{"formula": "I5Zr", "sg": "Cmcm", "xc": "r²SCAN+SOC", "remark": "doubtful: it includes the strain energy of another functional's geometry", "heat of formation [eV/atom]": -0.85}
{"formula": "OSiZr", "sg": "P4/nmm", "xc": "PW91", "remark": "doubtful: it includes the strain energy of another functional's geometry", "heat of formation [eV/atom]": -1.81}
{"formula": "O9SnSr3Zr2", "sg": "P4/mmm", "xc": "PBEsol", "heat of formation [eV/atom]": -3.02}
{"formula": "AlIn2N4Sc", "sg": "P4mm", "xc": "MACE-MPA-0 (machine-learned potential)", "heat of formation [eV/atom]": -0.56}
{"formula": "ordered Hf0.2Ti0.8N", "sg": "R-3m", "xc": "AM05", "remark": "doubtful: it includes the strain energy of another functional's geometry", "heat of formation [eV/atom]": -2.04}
{"formula": "Ga2Se2Te", "sg": "R3m", "xc": "vdW-DF-cx", "remark": "doubtful: it includes the strain energy of another functional's geometry", "heat of formation [eV/atom]": -0.37}
{"formula": "CuGaP2Rb", "sg": "P-4m2", "xc": "PET-MAD-S 1.6 (machine-learned potential)", "heat of formation [eV/atom]": -0.26}
{"formula": "SrIrCoAs2", "sg": "P3221", "xc": "PBE", "heat of formation [eV/atom]": -0.60}
{"formula": "Hf3ZrO8", "sg": "Pmm2", "xc": "PBEsol", "heat of formation [eV/atom]": -3.62}
{"formula": "lutetium monosulfide", "sg": "F-43m", "experiment": "LuS (Fm-3m): formation enthalpy -416.6 kJ/mol (powder, 298 K, Knudsen effusion mass spectrometry with Gibbs-Duhem integration)", "xc": "PET-MAD-S 1.6 (machine-learned potential)", "heat of formation [eV/atom]": -1.61}
{"formula": "AlLuO6Sc2", "sg": "R3", "xc": "WC", "remark": "doubtful: it includes the strain energy of another functional's geometry", "heat of formation [eV/atom]": -3.42}
{"formula": "AlGaInP3", "sg": "P3m1", "xc": "r²SCAN", "heat of formation [eV/atom]": -0.52}
{"formula": "Co2NiSi3", "sg": "P4/mmm", "xc": "PBEsol", "heat of formation [eV/atom]": -0.49}
{"formula": "Ni3Pd3Sn2", "sg": "Pmm2", "xc": "SevenNet-l3i5 (machine-learned potential)", "heat of formation [eV/atom]": -0.29}
{"formula": "ordered Al0.5Ga0.5As", "sg": "Ima2", "xc": "MACE-MPA-0 (machine-learned potential)", "heat of formation [eV/atom]": -0.42}
{"formula": "C6GeSi5", "sg": "P3m1", "xc": "SevenNet-0 (machine-learned potential)", "heat of formation [eV/atom]": -0.16}
{"formula": "In3NP2", "sg": "P3m1", "xc": "PBE+D3", "remark": "doubtful: it includes the strain energy of another functional's geometry", "heat of formation [eV/atom]": -0.02}
{"formula": "L10 CuNi", "sg": "P4/mmm", "xc": "PBEsol", "heat of formation [eV/atom]": 0.05}
{"formula": "MgPbSe2", "sg": "R-3m", "xc": "LDA", "heat of formation [eV/atom]": -0.93}
{"formula": "ordered W0.25Mo0.75Te2", "sg": "Pmm2", "xc": "r²SCAN", "remark": "doubtful: it includes the strain energy of another functional's geometry", "heat of formation [eV/atom]": -0.23}
{"formula": "MoS5Zr", "sg": "Pm", "xc": "PBEsol", "remark": "doubtful: it includes the strain energy of another functional's geometry", "heat of formation [eV/atom]": -0.61}
{"formula": "zinc-blende tantalum(IV) carbide", "experiment": "TaC (Fm-3m): formation enthalpy -35 kcal/mol (298 K)", "xc": "r²SCAN+D3(BJ)-ATM", "heat of formation [eV/atom]": -0.24}
{"formula": "Bi2InO6Sc", "sg": "R-3", "xc": "MACE-MPA-0 (machine-learned potential)", "heat of formation [eV/atom]": -2.00}
{"formula": "AlMn3Ni4", "sg": "Im-3m", "xc": "PBEsol", "heat of formation [eV/atom]": -0.13}
{"formula": "Ge4Ni3Ru", "sg": "Pm", "xc": "PBE", "remark": "doubtful: it includes the strain energy of another functional's geometry", "heat of formation [eV/atom]": -0.23}
{"formula": "CdGe4Ni3O8", "sg": "Pm", "xc": "r²SCAN+rVV10", "remark": "not the ground state; doubtful: it includes the strain energy of another functional's geometry", "heat of formation [eV/atom]": -0.98}
{"formula": "Ga2P3Tl", "sg": "I-4m2", "xc": "PET-OMat-S (machine-learned potential)", "heat of formation [eV/atom]": -0.18}
{"formula": "AlGa3O6", "sg": "Pm", "xc": "PBEsol", "heat of formation [eV/atom]": -2.15}
{"formula": "PtS8Sn3", "sg": "P-3m1", "xc": "rVV10", "heat of formation [eV/atom]": -0.48}
{"formula": "InCu3O2", "sg": "Cmme", "xc": "PBEsol", "heat of formation [eV/atom]": -0.39}
{"formula": "InScSe2Te", "sg": "R3m", "xc": "PBE+D3(BJ)", "heat of formation [eV/atom]": -0.90}
{"formula": "CaHfNP", "sg": "R3m", "xc": "PET-OMAD-S (machine-learned potential)", "heat of formation [eV/atom]": -1.39}